Formula & Symmetry & Case & Functional & Remark & Result & experimental value \\
\hline
NiCo₂Ge₂ & P4/mbm & under 20 GPa pressure & r2SCAN meta-GGA & - & density of states within about 0.2 eV of the Fermi level 0.603 states/eV per atom & - \\
HgIn2PbI3Cl & P-1 & P1 order with 47% unlike pairs & DFT (PBEsol) & - & mean electron mass 0.25 electron masses & - \\
Ba₂ScAuSe₆ & Fm3̄m & - & DFT-LDA & - & theoretical band gap 0.00 eV & - \\
Nd2BiO2 & I4/mmm & - & DFT (PBEsol) & - & density 8.361 g/cm³; mean distance to the nearest neighbour 2.538 Å; lattice constant a 3.928 Å; lattice constant c 13.63 Å; mean distance from the Nd site to its 4 nearest neighbours 2.279 Å & a = 3.993 Å (powder) \\
Sn₂GeTe₆ & R3̄ & - & r²SCAN+rVV10 & - & volume 29.6 Å³ per atom & - \\
Ir₃Ge & Pm3̄m & - & RPA@PBEsol & doubtful: it includes the strain energy of another functional's geometry & energy of formation 0.05 eV per atom & - \\
Co₃Si & P6₃/mmc & uniaxial [0001] strain of +1% & BEEF-vdW & - & density of states within about 0.2 eV of the Fermi level 1.152 states/eV per atom; energy relative to the unstrained cell 1.227 meV/atom; uniaxial stress, positive in tension 3.936 GPa & - \\
Sc3SbIn2F14 & Imm2 & at 5 GPa & r2SCAN meta-GGA & - & theoretical smallest direct gap 4.010 eV & - \\
MoRuCoAl & Pmmm & - & DFT (PBEsol) & - & bulk modulus 238 GPa & - \\
Hf₂Pt₃SSe₉ & Cm & - & rMS-RPBEl & - & hole mass (harmonic mean over directions) 0.671 m_e & - \\
Sb₂InSn & P4/mmm & (001) biaxial strain, ε∥ = -3%, ε⊥ = 0 & r2SCAN meta-GGA & - & theoretical band gap 0.00 eV & - \\
BaPbSn₂O₆ & Pmm2 & (010)-plane biaxial strain: -1.5% & TPSS & - & mean electron mass 0.25 electron masses & - \\
Hf3ZrRu4 & C2/m & - & HSEsol & - & density of states within about 0.4 eV of the Fermi level 0.163 states/eV per atom & - \\
MnRh₃Ga₂ & P3̄m1 & parallel spin alignment & DFT (PBEsol) & - & volume 13.4 Å³ per atom & - \\
Ca₂Al₂Te₅ & P3̄m1 & (0001)-plane biaxial strain: +1.6% & HSE06+D3 & - & volume 33.7 Å³ per atom & - \\
HfV₃SiC₂ & Cmcm & - & DFT (PBEsol) & - & elastic Debye temperature 540.8 K & - \\
HgCd₆S₃Se₄ & R3m & - & r2SCAN meta-GGA & - & energy of formation -0.57 eV per atom & - \\
ZrTiCu & Cmmm & - & HSE06 hybrid DFT & - & lowest optical phonon at the zone centre (negative if imaginary) 79.93 cm⁻¹ & - \\
Ti₂Si₂MoC₅ & P3m1 & P3m1 site ordering, fraction of unlike pairs = 12% & vdW-DF3-opt1 & - & density of states within about 0.4 eV of the Fermi level 0.329 states/eV per atom & - \\
CuAlTe₂ & Pmm2 & - & WC & doubtful: it includes the strain energy of another functional's geometry & energy relative to the I-42d order 6.177 meV/atom & - \\
C₅H₆N₂O₅ & P1̄ & - & HSE06+D3(BJ) & - & theoretical smallest direct gap 3.893 eV; hole mass (harmonic mean over directions) 2.270 m_e & - \\
LiGaC₄N₄ & P4̄3m & - & AM05 & - & volume 21.3 Å³ per atom & - \\
AgInSe2 & P42/m & - & SevenNet-0 (machine-learned potential) & - & shear modulus (Hill average) 2.00 GPa; Young's modulus (Hill average) 5.26 GPa; elastic constant C11 8.86 GPa; elastic constant C12 -0.79 GPa; elastic constant C13 2.24 GPa; elastic constant C33 25.46 GPa & - \\
PbRuO₃ & P2₁/m & under 2 GPa pressure & HSE06+D3 & - & theoretical smallest direct gap 1.182 eV; hole mass (harmonic mean over directions) 0.667 m_e & - \\